Experiment gives TiO2 (anatase, I41/amd) a band gap of 3.2 eV. Within GGA-PBEsol, TiO2 [P3221] is found to have a computed band gap E_g of 3.43 eV.
Pb₅C₄Ge [R3m] was studied in r2SCAN+rVV10, where its average volume per atom equals 20.7 Å^3/atom.
In experiments on unstrained HgSe (F-43m), the highest zone-centre phonon is 132 cm⁻¹ (far-infrared reflectivity). Within LDA, tiemannite (mercury selenide) (-1.2% biaxial strain in the (111) plane) (remark: without LO-TO splitting) is found to have a highest phonon wavenumber at q = 0 (without LO–TO splitting) of 142 cm⁻¹.
An isolated sheet of TiTe₂ (titanium ditelluride) was studied in r2SCAN+SOC, where its density of states within about 0.2 eV of the Fermi energy equals 0.386 states/eV per atom.
Experimentally, Nb (Im-3m) has a band gap of 0 eV (a metal, no gap). Within GGA-PBE, Nb (niobium) [I4/mmm] is found to have a computed band gap E_g of 0.00 eV.
Within GGA-PBE, CuPt-ordered InGaP2 [R3m] is found to have a unit-cell parameter a of 4.053 Å, a lattice constant c of 19.93 Å, a mass density of 4.331 g/cm^3, an avg. NN distance r_NN of 2.434 Å, a min. In–1NN distance of 2.525 Å and a first-shell In bond distance (max.) of 2.576 Å.
Within GGA-PBEsol, Pt3Fe3Co2 [P-4m2] (on the lattice of Mn3Fe3Co2) is found to have an avg. NN distance r_NN of 2.396 Å and a ⟨d⟩ from the Pt site to its 8 NNs of 2.443 Å.
Within GFN1-xTB (tight binding), GeSi2 [P-3m1] (+2% biaxial strain in the (0001) plane, other dimensions held) (remark: without LO-TO splitting) is found to have a highest phonon wavenumber at q = 0 (without LO–TO splitting) of 400 cm⁻¹.
TaTiSi4 [F222] (at 2.5 GPa) was studied in SCAN, where its density of states within about 0.2 eV of the Fermi energy equals 0.241 states/eV per atom.
ordered Zr₀.₂₅Ti₀.₇₅O₂ [C222] was studied in HSE, where its computed band gap E_g equals 3.73 eV.
YMnS₃ [P6₃/mmc] was studied in GGA-PBE, where its E_form equals -1.27 eV atom⁻¹.
An isolated sheet of HfPtSe₂Te₂ was studied in HSE, where its computed band gap E_g equals 0.75 eV.